Task: estimate the r²SCAN result for RbNaTeI$_6$ [P312].
Answer: mean electronic relative permittivity 3.907 and long-wavelength refractive index (mean over directions) 1.977

Task: estimate the PBEsol result for aluminum orthoniobate [Cmmm] (+1.5% uniaxial deformation along [100]).
Answer: lowest optical phonon at the zone centre (negative if imaginary) 59.21 cm⁻¹

Q: What does r²SCAN give for Ti$_6$HfNb$_2$In$_3$ [Cmmm] ((001)-plane biaxial strain: +2.4%, cell clamped out of plane)?
A: The mean distance to the nearest neighbour is 2.878 Å, the shortest distance from Ti to its first shell of neighbours is 2.827 Å and the longest distance from Ti to its first shell of neighbours is 3.560 Å.

Task: estimate the PBEsol result for Ra$_2$ZnF$_6$ [P-3m1].
Answer: formation energy -3.3 eV/atom

Q: What does r2SCAN+rVV10 give for Ga2AsSb [P3m1] (at 8 GPa)?
A: The volume is 23 Å³/atom.

Q: What does PBEsol give for La$_3$AlO [Pm-3m] (remark: doubtful)?
A: The density of states within about 0.2 eV of the Fermi level is 0.627 states/eV per atom.

Task: estimate the DD-RSH-CAM result for zircon-type scandium(III) phosphate.
Answer: theoretical band gap 8.9 eV
Experimentally, ScPO4 (I41/amd) has an optical gap of 7.5 eV (powder, exciton peak in VUV luminescence excitation spectrum).

Q: What does HSE06 give for ScSe [F-43m] (remark: doubtful: it includes the strain energy of another functional's geometry)?
A: The energy relative to the P63/mmc structure is 361.8 meV/atom.

Q: What does PBEsol+SOC give for Sc$_2$Co$_3$Pt [R-3m]?
A: The net magnetic moment is 0.5 μB/atom.

Q: What does MS-PBEl give for LaTiAs [P4/nmm]?
A: The formation energy is -1.0 eV/atom.

Task: estimate the PET-OMat-S (machine-learned potential) result for BaNi2As2 [P-3m1].
Answer: elastic constant C44 28.26 GPa, Poisson's ratio (Hill average) 0.324, longitudinal speed of sound in a polycrystal 4.119 km/s, transverse speed of sound in a polycrystal 2.100 km/s and elastic Debye temperature 253.5 K
Experiment gives BaNi2As2 (C2/m) a Debye temperature of 250 K (from the low-temperature heat capacity).

Task: estimate the HSE06 result for SrSn$_3$Se$_4$ [Cmmm] (using the CaSn$_3$Se$_4$ cell parameters).
Answer: theoretical band gap 0.0 eV

Q: What does MACE-MPA-0 (machine-learned potential) give for Au [Fm-3m] (+1% uniaxial strain along [110])?
A: The volume is 18 Å³/atom.
When unstrained Au (Fm-3m) is measured, the volume is 16.96 Å³/atom (diffraction).

Q: What does LDA give for RuIr$_3$ [Pm-3m]?
A: The theoretical band gap is 0.0 eV.

Task: estimate the PBEsol+DMFT result for nickel monoselenide [Fm-3m].
Answer: largest lasting moment of a d shell in the paramagnet 0.181 μB, largest instantaneous moment of a d shell 1.048 μB and mass enhancement of the quasiparticles 1.571

Q: What does TASK give for Li$_2$ScF$_5$ [Immm] (6 GPa)?
A: The theoretical smallest direct gap is 8.036 eV.

Q: What does HSE06 give for LuIn$_2$Al [P4/mmm]?
A: The volume is 22 Å³/atom.

Task: estimate the HSE06+D3 result for orthorhombic silicon(IV) sulfide (-0.5% uniaxial deformation along [100]).
Answer: theoretical smallest direct gap 4.506 eV, energy relative to the unstrained cell 0.023 meV/atom and uniaxial stress, positive in tension -0.034 GPa

Q: What does r²SCAN give for Au6BSn2 [Fm-3m]?
A: The density of states within about 0.2 eV of the Fermi level is 0.296 states/eV per atom.

Q: What does r2SCAN+rVV10 give for SnHgSeTe [P-6m2] (remark: without LO-TO splitting)?
A: The highest zone-center phonon frequency is 148 cm-1.

Task: estimate the ωB97X result for SrHfN$_2$ [P4/nmm].
Answer: theoretical smallest direct gap 7.298 eV

Task: estimate the r²SCAN result for InGa2AlSb4 [I-4] (+3% uniaxial strain along [110], other dimensions held).
Answer: mean distance to the nearest neighbour 2.699 Å, shortest distance from In to its first shell of neighbours 2.831 Å and longest distance from In to its first shell of neighbours 2.855 Å

Task: estimate the PBEsol result for ordered Ge$_{0.6}$Si$_{0.4}$ [Imm2].
Answer: lowest optical phonon at the zone centre (negative if imaginary) 64.76 cm⁻¹

Task: estimate the r2SCAN+D4 result for Cs2Ba2AsSb [P4mm] (at 0.5 GPa).
Answer: lowest optical phonon at the zone centre (negative if imaginary) 23.47 cm⁻¹, mean electronic relative permittivity 5.997 and long-wavelength refractive index (mean over directions) 2.449